Computed values

MnAl2Po4 (space group I-42m) was studied in r2SCAN+rVV10, where its effective mass of holes in the a–b plane equals 0.48 m_e and its hole effective mass along the c axis equals 3.8 m_e. zinc nickel tungsten oxide (Zn₂NiWO₆) (space group P2₁/c, no. 14) was studied in r2SCAN+U, where its average net Bader charge per Zn atom equals 1.39 e, its average net Bader charge per Ni atom equals 1.38 e, its average net Bader charge per W atom equals 3.20 e and its average net Bader charge per O atom equals -1.23 e. Sr4AlTaO8 (space group Cmmm) was studied in r2SCAN shifted to the HSE06 gap, where its static refractive index n(0) equals 1.92, its high-frequency relative permittivity equals 3.67, its refractive index n (λ = 589 nm) equals 1.95, its zero-frequency electronic birefringence Δn(0) equals 0.011, its optical anisotropy Δn (589 nm) equals 0.014 and its Abbe's number equals 38. ZrMo₂O₈ (zirconium molybdate) (space group P3̄1c, no. 163) was studied in r2SCAN+rVV10, where its atomic volume equals 15.3 Å^3/atom. In experiments on ZrMo2O8 (C2/c), the volume is 13.00 Å³/atom (diffraction). Within r²SCAN, rubidium sodium rhenium oxide (Rb₂Na₃ReO₆) (space group C2/m, no. 12) is found to have a convex hull distance ΔE_hull of 43 meV/atom, an atomisation energy per atom of 4.26 eV/atom, a D_calc of 4.93 g/cm^3 and a formation energy per atom including spin-orbit coupling of -1.809 eV/atom. Within r²SCAN, the Ti-Ni-Pt compound TiNi₃Pt₄ (space group I4/mmm, no. 139) is found to have an intensity reflection coefficient at 450 nm of 65 %, an intensity reflection coefficient at 550 nm of 61 %, an intensity reflection coefficient at 633 nm of 63 % and an intensity reflection coefficient at 650 nm of 63 %. Within r²SCAN, Hf2TiTaN (space group P4/mmm) is found to have an unscreened free-electron (Drude) plasma energy of 4.37 eV, a minimum Drude plasma frequency over polarization directions of 4.31 eV, a lowest-energy plasmon of 19.04 eV, a solar absorptance α_s (opaque) of 43 %, a luminous transmittance T_lum for a 10 nm thin film of 22 % and a width of the hyperbolic region of 0.00 eV. VCrAlC (space group P-6m2) was studied in r²SCAN, where its atomic volume equals 11.6 Å^3/atom. Within r2SCAN+rVV10, Fr₂KSbI₆ (space group Fm3̄m, no. 225) is found to have an electron effective mass m* of 0.44 m_e. Within r²SCAN, the Sr-Sn compound SrSn₃ (space group R3̄m, no. 166) is found to have an imaginary dielectric function ε_2 (interband only) at 0.5 eV of 76, an imaginary dielectric function ε_2 (interband only) at 0.75 eV of 64, an imaginary dielectric function ε_2 (interband only) at 1 eV of 59, an imaginary dielectric function ε_2 (interband only) at 1.25 eV of 55, an imaginary dielectric function ε_2 (interband only) at 1.5 eV of 43 and an imaginary dielectric function ε_2 (interband only) at 2 eV of 25. Cs₂Ga₂Sb₂O₇ (space group P3̄m1, no. 164) was studied in HSE, where its calculated direct band gap equals 4.76 eV, its bandgap calculated with spin–orbit coupling (SOC) equals 4.66 eV and its calculated lowest direct bandgap including spin-orbit interaction equals 4.75 eV. the V-W-Rh-Pt compound VWRhPt (space group Pmmm, no. 47) was studied in r²SCAN, where its imaginary dielectric function ε_2 (interband only) at 0.5 eV equals 28, its imaginary dielectric function ε_2 (interband only) at 0.75 eV equals 22, its imaginary dielectric function ε_2 (interband only) at 1 eV equals 29, its imaginary dielectric function ε_2 (interband only) at 1.25 eV equals 39, its imaginary dielectric function ε_2 (interband only) at 1.5 eV equals 42 and its imaginary dielectric function ε_2 (interband only) at 2 eV equals 41. barium aluminum thorium oxide (Ba₃Al₂ThO₈) (space group P3̄m1, no. 164) was studied in r2SCAN+SOC, where its spin splitting of the valence band equals 0.00 meV, its spin-splitting coefficient α_VB equals 0.00 eV Å, its magnitude of the conduction-band spin splitting equals 0.00 meV and its conduction-band spin-splitting constant α equals 0.00 eV Å. GeSbCl (space group P2/m, no. 10) was studied in HSE, where its calculated energy band gap equals 1.25 eV. MgGa2Te4 (space group I-42m) was studied in r2SCAN+rVV10, where its atomic volume equals 31.6 Å^3/atom. Within r²SCAN, LaPd2Pt3 (space group P6/mmm) is found to have a real relative permittivity (n² − k²) at 633 nm of -7.9 and an absorptive part ε_2 of the complex permittivity for 633 nm light of 27.